r2SCAN meta-GGA run on NbRu [P4/mmm] finished: density of states within about 0.2 eV of the Fermi level = 1.137 states/eV per atom, mean Fermi velocity = 4.692 10⁵ m/s
DFT (PBEsol) run on tetragonal CrAu4 [I4/m], [100] axis strained by +1%, remaining dimensions unchanged finished: density of states within about 0.2 eV of the Fermi level = 0.516 states/eV per atom, spin polarisation near the Fermi level = 30.24 %, largest spin moment on one atom = 3.593 μB; vs measured: unstrained CrAu4 (Au4X structure, I4/m): ordered moment 3.2 μB (for Cr, literature magnetic measurement)
DFT (PBE) run on monoclinic Ir2B3 [C2/m], uniaxial strain ∥ [001]: +0.75% finished: density of states within about 0.2 eV of the Fermi level = 0.315 states/eV per atom
WC run on LiIn [Fd-3m] finished: density of states within about 0.2 eV of the Fermi level = 0.206 states/eV per atom, mean Fermi velocity = 6.357 10⁵ m/s
DFT (PBEsol) run on iron dibromide (FeBr2), freestanding sheet, strained +1% along both in-plane axes finished: density of states within about 0.2 eV of the Fermi level = 0.894 states/eV per atom, spin polarisation near the Fermi level = -100 %, largest spin moment on one atom = 3.456 μB, energy relative to the unstrained cell = 1.121 meV/atom, mean in-plane stress, positive in tension = 0.488 N/m
DFT (PBEsol) run on rhombohedral In2CTe [R3m], under biaxial strain of +1.5% in the (0001) plane finished: density of states within about 0.2 eV of the Fermi level = 0.018 states/eV per atom, energy relative to the unstrained cell = 4.336 meV/atom, mean in-plane stress, positive in tension = 1.908 GPa
DFT-LDA run on orthorhombic Co2GeSi [Pmn2_1] finished: density of states within about 0.2 eV of the Fermi level = 0.723 states/eV per atom, largest spin moment on one atom = 0.003 μB
rSCAN run on rhombohedral HfZr2Al2N5 [R-3m], at the lattice parameters of HfZr2V2N5 finished: density of states within about 0.2 eV of the Fermi level = 0.231 states/eV per atom